DFT results

formula, space group, case, functional, result, expt.
tetragonal GdMg, P4/mmm, -, DFT-r2SCAN, shear modulus 24.6 GPa; Young's modulus 62 GPa, -
monoclinic Lu₂CoHfO₆, P2₁/c, -, r²SCAN+U, largest atomic moment 2.60 μB; magnetisation 0.00 T; lead of parallel spins over the best other order -2 meV per magnetic atom, -
rhombohedral CaMoF₆, R-3, -, r²SCAN+U, volume 16.3 Å³ per atom, -
trigonal Mn₂Sb₆Se₁₁, P-3m1, -, r²SCAN+rVV10, volume 26.9 Å³ per atom, -
quartz-type boron phosphate, P3₁21, -, DFT-r2SCAN, calculated least direct gap 8.21 eV, -
CdAlBTe4, I-4, -, HSEsol, calculated band gap 1.96 eV, -
PbMg2F6, Fm-3m, -, DFT-HSE06, volume 13.5 Å³ per atom, -
tetragonal Li₂AgGeO₄, P4/nmm, -, DFT-r2SCAN, energy of formation -1.48 eV per atom, -
tetragonal Pr₂CuSb₄, P-4m2, -, r²SCAN+rVV10, energy of formation -0.88 eV per atom, -
monoclinic lutetium tantalate, P2₁/c, spin polarization neglected, DFT-r2SCAN, density 10.46 g/cm³; cohesive energy 7.41 eV/atom, LuTaO4 (phase not stated): density 9.75 g/cm³
orthorhombic Y₂MnRuO₇, Imma, -, r²SCAN+U, net moment 0.09 μB per atom, -
monoclinic NiMnF₄, P2/c, element: Ni, r²SCAN+U+V (U and V by linear response), largest moment of an atom by r2SCAN+U+V 4.26 μB, -
monoclinic NaZr₂VF₁₁, C2/m, -, r²SCAN+U, net moment 0.00 μB per atom, -
orthorhombic AgCNO, Cmcm, -, optB86b-vdW, density 4.10 g/cm³; energy above competing phases 880 meV/atom, "density 4.107 g/cm³ (orthorhombic, single crystal, X-ray density, X-ray diffraction)"
monoclinic K₂Cu(CO₃)₂, C2/m, -, DFT-r2SCAN, volume 13.7 Å³ per atom, K2Cu(CO3)2 (Fdd2): volume 14.11 Å³/atom (diffraction)
orthorhombic YbLuCuSe₃, Cmcm, -, r²SCAN+rVV10, energy of formation -1.68 eV per atom, -
hexagonal Rb₂ThSi₃O₉, P6₃/m, -, DFT-r2SCAN, calculated band gap 5.23 eV, -
orthorhombic titanium trihydride, Pnnm, -, DFT-r2SCAN, density 3.68 g/cm³; cohesive energy 3.16 eV/atom; states at Fermi level 0.345 per eV per atom, -
orthorhombic NiMnTiO₄, Imma, -, r²SCAN+U, calculated least direct gap 1.71 eV, -
rhombohedral Ni₁₂Al, R-3, -, DFT-r2SCAN, energy of formation -0.11 eV per atom, -
tetragonal SrAu₄In₄, P4/nbm, -, DFT-r2SCAN, net moment 0.00 μB per atom, -
cubic iridium dioxide, Pa-3, -, DFT-PBE, energy of formation -0.69 eV per atom, "IrO2 (P42/mnm): formation enthalpy -0.838 eV/atom (298 K, Barin thermochemical tables)"
orthorhombic KNaMgTe₂, Ima2, -, DFT-PBE, bulk modulus 17 GPa, -
tetragonal Ba₂La₂Cu₄O₉, P4mm, -, DFT-r2SCAN, energy above competing phases 43 meV/atom; states at Fermi level 0.03 per eV per atom, -